First-principles data

crystal & space group & system & functional & remark & result & expt. \\
\hline
Mo3VS7Se & Cm & +3.38% shear strain between [001] and [010] & PBE+D3(BJ) & - & average distance from each atom to its closest neighbor 2.373 angstrom; d_min(Mo–first shell) 2.378 angstrom; longest center-to-vertex distance in the Mo coordination polyhedron 2.516 angstrom & - \\
TaNbC₂ & P6̄, No. 174 & +2.4% biaxial strain in the (0001) plane, other dimensions held & PBEsol & - & average distance from each atom to its closest neighbor 2.176 angstrom; d_min(C–first shell) 2.151 angstrom; longest center-to-vertex distance in the C coordination polyhedron 2.240 angstrom & - \\
InGa2Sb3 & C2221 & - & PBEsol & - & average distance from each atom to its closest neighbor 2.679 angstrom; lattice parameter along the a axis 6.261 angstrom; cell parameter along the b axis 18.73 angstrom; cell length c 6.246 angstrom; ⟨d⟩ from the Sb site to its 4 NNs 2.708 angstrom & - \\
Mn₃Pt & P4̄m2, No. 115 & -2.25% biaxial strain in the (001) plane, other dimensions held & PBEsol & - & average distance from each atom to its closest neighbor 2.531 angstrom; d_min(Mn–first shell) 2.530 angstrom; longest center-to-vertex distance in the Mn coordination polyhedron 2.643 angstrom & - \\
MoS₂ (molybdenum disulfide) & - & nanosheet, +1.2% biaxial strain in its plane & r2SCAN & - & average distance from each atom to its closest neighbor 2.415 angstrom; out-of-plane distance between the outermost atoms 3.081 angstrom; d_min(S–first shell) 2.415 angstrom; longest center-to-vertex distance in the S coordination polyhedron 2.415 angstrom & - \\
W2MoReTe8 & Pm & +1.6% uniaxial strain along [100], other dimensions held & PBE+D3(BJ) & - & average distance from each atom to its closest neighbor 2.722 angstrom; d_min(W–first shell) 2.709 angstrom; longest center-to-vertex distance in the W coordination polyhedron 2.872 angstrom & - \\
Ti3Nb2N5 & R-3m & +1.6% biaxial strain in the (10-10) plane, other dimensions held & PBEsol & - & average distance from each atom to its closest neighbor 2.138 angstrom; d_min(N–first shell) 2.104 angstrom; longest center-to-vertex distance in the N coordination polyhedron 2.224 angstrom & - \\
BiGa₃Se₂Te₄ & R3m, No. 160 & on the lattice of BiSb3Se2Te4 & rev-vdW-DF2 & - & average distance from each atom to its closest neighbor 2.873 angstrom; ⟨d⟩ from the Ga site to its 6 NNs 2.906 angstrom & - \\
Pd₄FePt₃ & I4/mmm, No. 139 & on the lattice of Ni4FePt3 & PBEsol & - & average distance from each atom to its closest neighbor 2.584 angstrom; ⟨d⟩ from the Pd site to its 12 NNs 2.603 angstrom & - \\
Fe₃Co₃Si₂ & R3m, No. 160 & -4.5% biaxial strain in the (0001) plane, other dimensions held & PBEsol & - & average distance from each atom to its closest neighbor 2.305 angstrom; d_min(Si–first shell) 2.298 angstrom; longest center-to-vertex distance in the Si coordination polyhedron 2.435 angstrom & - \\
Co2Si & I4/mmm & on the lattice of Pt2Si & PBE & - & average distance from each atom to its closest neighbor 2.494 angstrom; ⟨d⟩ from the Co site to its 10 NNs 2.725 angstrom & - \\
Li₂ZrTeO₆ & R3, No. 146 & - & PBEsol & doubtful & average distance from each atom to its closest neighbor 1.962 angstrom; cell length c 13.90 angstrom; ⟨d⟩ from the Te site to its 6 NNs 1.943 angstrom & a = 5.172, c = 13.847 Å (diffraction) \\